[GGA-PBE] HfPtNi2Si4 (hafnium platinum nickel silicide) (Pm): average DOS within approximately ±0.2 eV of the Fermi level = 0.364 states/eV per atom
[r²SCAN] Ca2RuO4 (calcium ruthenium oxide) (Cmce), biaxially strained by -2% in the (001) plane: cell volume per atom = 12.3 Å³ per atom; vs measured: unstrained Ca2RuO4 (Pbca): volume = 12.69 Å³/atom (diffraction)
[HSE] In2AlAs3 (I-4m2): calculated energy gap = 0.85 eV
[PET-OMat-S (machine-learned potential)] TiHf2NbSi4 (Pmmm), +1.2% shear strain between [010] and [001]: E_strain = 0.180 meV/atom, shearing stress (τ) = 0.209 GPa
[r²SCAN] VNbC (P3m1): average DOS within approximately ±0.2 eV of the Fermi level = 0.403 states/eV per atom, average electron speed at the Fermi level = 2.630 10⁵ m/s
[MACE-MPA-0 (machine-learned potential)] CdAuAlSe4 (cadmium gold aluminum selenide) (R3m): lowest optical-branch frequency at the BZ center (negative for an imaginary mode) = 11.10 1/cm
[DFT-LDA] InAlSb2 (P-4m2), +4.5% shear strain between [001] and [110]: lowest optical-branch frequency at the BZ center (negative for an imaginary mode) = 47.60 1/cm
[PBE+D3(BJ)] ordered InGa0.5Al0.5O3 (R3): cell volume per atom = 11.1 Å³ per atom
[MACE-MPA-0+D3(BJ) (machine-learned potential)] ordered AlSb0.5P0.5 (R3m): bulk modulus = 76 GPa
[GGA-PBEsol] Ta3MoO6 (R3): cell volume per atom = 11.1 Å³ per atom
[GGA-PBE] SnPb2S3 (tin lead sulfide) (Immm), (001) biaxial strain, ε∥ = +4.5%, ε⊥ = 0 (remark: without LO-TO splitting): highest phonon wavenumber at q = 0 (without LO–TO splitting) = 182 1/cm
[r²SCAN] Pd-Fe-Pt-Ni compound PdFePt2Ni4 (Pmmm): calculated energy gap = 0.00 eV